Calculations on orthorhombic MnNiPt in Pmma with GGA-PBE yield a volume per atom of 13.4 Å³/atom.
Calculations on rhombohedral KEuS2 in R-3m with GGA-PBE yield a net spin moment of 1.50 μB/atom.
With r2SCAN+D3, we obtain for S2O3F4 in P1 a net spin moment of 0.00 μB/atom.
With rev-vdW-DF2, we obtain for monoclinic Pd3S4Cl2 in C2/m a calculated density of 4.68 g/cm³ and a decomposition energy ΔEd (compound minus competing phases) of 77 meV atom⁻¹.
With r²SCAN, we obtain for triclinic NiSnSbAs in P-1 a formation enthalpy of -0.15 eV/atom.
With r²SCAN, we obtain for hexagonal ScIr3B2 in P-62m a formation enthalpy of -0.69 eV/atom.
Calculations on tetragonal Zr2Ni3As2Te in I-4m2 with r²SCAN yield a volume per atom of 18.7 Å³/atom.
Calculations on rhombohedral LiUF6 in R-3 with r2SCAN+rVV10 yield a maximum atomic magnetic moment μ_max of 0.87 μB, a saturation magnetization of 0.11 T and an energy gain of the FM state over the most stable alternative spin configuration of 0.0 meV per magnetic atom.
With r²SCAN, we obtain for orthorhombic Ag2BaGeSe4 in I222 a volume per atom of 27.1 Å³/atom. As measured, it has a volume of 26.44 Å³/atom (diffraction).
With r²SCAN, we obtain for fergusonite LuTaO4 in C2/c a formation enthalpy of -3.52 eV/atom.
With HSE, we obtain for monoclinic K2WO3S in C2/m a net spin moment of 0.00 μB/atom.
With DD-r2SCANH, we obtain for orthorhombic Li3BeO(PO4) in Pna21 an energy by which the lowest direct gap exceeds the band gap with the DD-r2SCANH functional of 0.16 eV.